First-principles data

Calculations on ordered Ta0.5Nb0.5As0.5P0.5 in Cm (uniaxial strain ε = -1.2% along [010]) with SevenNet-l3i5 (machine-learned potential) yield a volume of 16.9 Å³/atom.
Calculations on YSc5GaN7 in Cm ((001) in-plane biaxial strain of +2.4%) with PET-OMAD-S+D3(BJ) (machine-learned potential) yield a volume of 11.5 Å³/atom.
Calculations on γ-Nb5Si3 with DFT-PBE yield a volume of 16.3 Å³/atom. In experiments on Nb5Si3 (I4/mcm), the volume is 16.03 Å³/atom (diffraction).
Calculations on FeZnTe2 in P-4m2 with MACE-MPA-0 (machine-learned potential) yield a volume of 28.9 Å³/atom.